Calculated properties

When monoclinic Al3PAsSb (No. 8) (at 1 GPa) is calculated with HSE06, the theoretical smallest valence-to-conduction band gap at the same k-point is 1.450 eV. We ran HISS+SOC on MgCd3Hg2Te6 (P3m1) and found that its theoretical smallest valence-to-conduction band gap at the same k-point is 0.878 eV. When PbGe4SeTe4 (I4/mmm) is calculated with HSE06, the formation enthalpy is -0.12 eV/atom. We ran LDA on tetragonal MgZnBe2Se4 (No. 82) and found that its formation enthalpy is -0.86 eV/atom. We ran r2SCAN+D3(BJ) on Al2BAs3 (I-4m2) (+0.75% biaxial strain in the (001) plane) and found that its theoretical smallest valence-to-conduction band gap at the same k-point is 1.130 eV. When monoclinic LaAs2P (No. 6) is calculated with PBEsol, the V/N is 22.7 A^3/atom. When SrLuAgS3 (Cmcm) is calculated with PBEsol, the formation enthalpy is -1.63 eV/atom. We ran PBEsol on cubic BaSrWAlO6 (No. 216) and found that its longitudinal wave velocity of the polycrystalline aggregate is 6.591 km s⁻¹, its transverse wave speed cT in a polycrystalline solid is 3.738 km s⁻¹ and its Debye temperature ΘD from the average sound velocity is 542.1 K. When orthorhombic Mo2Cu3Ag3 (No. 38) is calculated with r2SCAN+SOC, the V/N is 14.9 A^3/atom. When Y6AlGaSe4 (C2/m) (+0.5% biaxial strain in the (001) plane) is calculated with PBEsol, the V/N is 23.9 A^3/atom. In the lab, SrGe (Cmcm) shows a volume of 28.46 Å³/atom (diffraction). We ran HSE06 on SrGe (P21/m) and found that its V/N is 28.9 A^3/atom. We ran MS-PBEl on tetragonal RbCuS (No. 139) (started as I-4m2) and found that its ΔE relative to I4/mmm is 0.00 meV/atom. We ran HSE06 on orthorhombic SrCaMg4Zn2Sn2 (No. 38) and found that its V/N is 25.5 A^3/atom. When RbNa2CuO2 (Pnnm) is calculated with LDA+U (remark: doubtful), the hole eff. mass (directional harmonic avg.) is 3.094 mₑ. When MgAgAuGeS4 (I-4) is calculated with PBEsol, the V/N is 21.6 A^3/atom. Measurements on unstrained CaF2 (fluorite, Fm-3m) find a smallest direct gap of 11.7 eV (single crystal, Γ15-Γ1 interband transition, above exciton peak, reflection spectra). When CaF2 (Fm-3m) (+1% biaxial strain in the (110) plane) is calculated with r2SCAN, the theoretical smallest valence-to-conduction band gap at the same k-point is 8.188 eV.